{"compound": "MnTiPSb", "space_group": "P3m1", "system": "at 2 GPa", "method": "PBEsol", "calculated bandgap [eV]": 0.00}
{"compound": "CuZn2InSe4", "space_group": "I-42m", "system": "at 1.5 GPa", "method": "LDA", "remark": "doubtful: the gap is so narrow that the bands may be crossed or inverted", "calculated bandgap [eV]": 0.09}
{"compound": "NPSr₂Tl₂", "space_group": "Pmmm", "system": "pressurized to 2 GPa", "method": "r2SCAN", "average volume per atom [Å³ per atom]": 26.7}
{"compound": "W2MoO9", "space_group": "P-3m1", "system": "+0.8% uniaxial strain along [0001]", "method": "PBEsol", "cell length a [Å]": 5.362, "lattice parameter c [Å]": 6.637, "density [g/cm3]": 6.106, "mean nearest-neighbor separation [Å]": 1.900, "smallest first-neighbour distance of tungsten [Å]": 1.905, "distance from W to its farthest first-shell neighbor [Å]": 1.906}
{"compound": "In4GaAlN6", "space_group": "Cm", "system": "-3.6% uniaxial strain along [100]", "method": "r2SCAN", "electron effective mass m* [mₑ]": 0.11}
{"compound": "ordered Sn₀.₅Ge₀.₅O", "space_group": "P4mm", "method": "rVV10", "harmonic average of the effective mass of holes over crystal directions [mₑ]": 1.285}
{"compound": "TeZn", "space_group": "P6₃mc", "expt.": "TeZn (F-43m): volume 28.08 Å³/atom (diffraction)", "method": "PET-MAD-S 1.6 (machine-learned potential)", "average volume per atom [Å³ per atom]": 28.5}
{"compound": "WSSe", "space_group": "P-6m2", "method": "r2SCAN", "remark": "doubtful: it includes the strain energy of another functional's geometry", "formation energy from the elements [eV per atom]": -0.75}
{"compound": "Sr2AsNbTe6", "space_group": "P-3m1", "method": "PBEsol", "formation energy from the elements [eV per atom]": -0.57}
{"compound": "Se₂V", "system": "freestanding sheet, cell parameters taken from VS₂", "method": "PBE", "E_vac − EF [eV]": 5.31}
{"compound": "O₂V", "system": "freestanding sheet", "method": "LDA", "electronic DOS in a window of about ±0.2 eV centered on the Fermi energy [states/eV per atom]": 0.932, "maximum site-projected spin moment [μB]": 0.001, "spin polarization around the Fermi energy [%]": -38.65}
{"compound": "t-Te", "system": "under biaxial strain of -1.5% in the (0001) plane", "method": "PBE+D3(BJ)", "lowest Γ-point phonon frequency excluding acoustic modes (imaginary reported as negative) [cm-1]": 79.43}